Simulation summary

formula; symmetry; case; measured; theory; result
cubic intermetallic TaZn2; Fd-3m, no. 227; +1% uniaxial strain along [111], other dimensions held; -; PET-OMat-S (machine-learned potential); "energy difference ΔE with respect to the unstrained lattice 1.241 meV/atom; uniaxial normal stress (compression negative) 2.598 GPa"
monoclinic MgZn2O3 (magnesium zinc oxide); Cm, no. 8; Cm order with 44% unlike pairs; MgZn2O3 (alloy, P63mc): band gap = 3.99 eV (film, optical transmission); HSE06@PBE; calculated smallest direct gap 3.275 eV
monoclinic intermetallic RhCoPt2; C2/m, no. 12; +2% uniaxial strain along [001]; -; SevenNet-l3i5 (machine-learned potential); cell volume per atom 14.5 Å³ per atom
monoclinic ordered Ga0.2Al0.8Sb; Cm, no. 8; -; -; r2SCAN; average electron effective mass 0.22 m_e